Computed values

## AgBaBi [P-6m2, hexagonal]
PBE results
mean atomic volume: 34.7 Å3/atom
lab value: AgBaBi (P63/mmc): volume = 32.17 Å³/atom (293 K, diffraction)

## TaBiSb2O10 [Pm, monoclinic]
PBE results
heat of formation: -1.43 eV per atom

## WVAs2Cl2 [P-6m2, hexagonal], pressure: 6 GPa
PBE+D3(BJ) results
ΔV/V0: -7.324 %

## SbTe3 [R3m, rhombohedral]
PBEsol results
heat of formation: 0.05 eV per atom

## ordered NbWS2.5Se1.5 [P3m1, trigonal]
PBE+D3(BJ) results
unit cell dimension a: 3.268 Å
lattice parameter c: 24.54 Å
density ρ: 6.954 g/cm³
mean nearest-neighbour distance: 2.467 Å

## MoPtSi [F-43m]
PBE results
remark: doubtful
DOS near EF (about ±0.2 eV): 1.308 states/eV per atom

## MgSO [R3m, rhombohedral], +0.8% equibiaxial strain in (0001)
HSE06 results
theoretical bandgap energy: 0.68 eV

## TiSTe [P3m1]
LDA (VWN) results
remark: doubtful
DOS near EF (about ±0.2 eV): 0.418 states/eV per atom

## HT-clinoenstatite magnesium metasilicate, uniaxial ε_[010] = +2%, ε⊥ = 0
PBEsol results
directionally averaged hole effective mass (harmonic mean): 3.528 mₑ
ΔE vs. the undeformed cell: 1.765 meV per atom
uniaxial stress σ (positive in tension): 2.983 GPa

## MnFePdNi [P4mm, tetragonal], under +3.38% shear between [100] and [001]
PBEsol results
magnetization M: 1.85 Bohr magnetons per atom

## InGaSb2 [P3m1], +1% biaxial strain in the (0001) plane
PBEsol results
ΔE vs. the undeformed cell: 1.848 meV per atom
average in-plane stress (σxx + σyy)/2 (tensile > 0): 0.973 GPa

## tin carbide [Imm2, orthorhombic]
LDA results
mean atomic volume: 17.3 Å3/atom

## Be2Zn3S4Se [R3m, rhombohedral], uniaxial strain ε = +0.8% along [11-20]
PET-MAD-S 1.6 (machine-learned potential) results
ΔE vs. the undeformed cell: 0.384 meV per atom
uniaxial stress σ (positive in tension): 0.851 GPa

## zinc-blende indium antimonide
MS2 results
GH: 18.42 GPa
isotropic Young's modulus in the Voigt–Reuss–Hill (VRH) scheme: 48.31 GPa
second-order elastic constant C11: 59.95 GPa
second-order elastic constant C12: 34.01 GPa
second-order elastic constant C44: 23.31 GPa
isotropic Poisson ratio (VRH): 0.311
lab value: shear modulus = 23 GPa (isotropic average), Young's modulus = 61.9 GPa (zincblende, isotropic polycrystal average), C11 = 66.69 GPa (zincblende), C12 = 36.45 GPa (single crystal, 300 K), C44 = 30.2 GPa (ZnS type, single crystal, adiabatic), Poisson's ratio = 0.27 (sphalerite)

## zinc-blende gallium antimonide [F-43m, cubic], in the unit cell of GaBi
r²SCAN+D4 results
theoretical bandgap energy: 0.00 eV
lab value: unstrained GaSb (F-43m): band gap = 0.67 eV (direct)

## ordered Sn0.5Si4.5C [P3, trigonal], -2% equibiaxial strain in (0001)
PBE results
directionally averaged hole effective mass (harmonic mean): 0.379 mₑ
ΔE vs. the undeformed cell: 12.26 meV per atom
average in-plane stress (σxx + σyy)/2 (tensile > 0): -5.716 GPa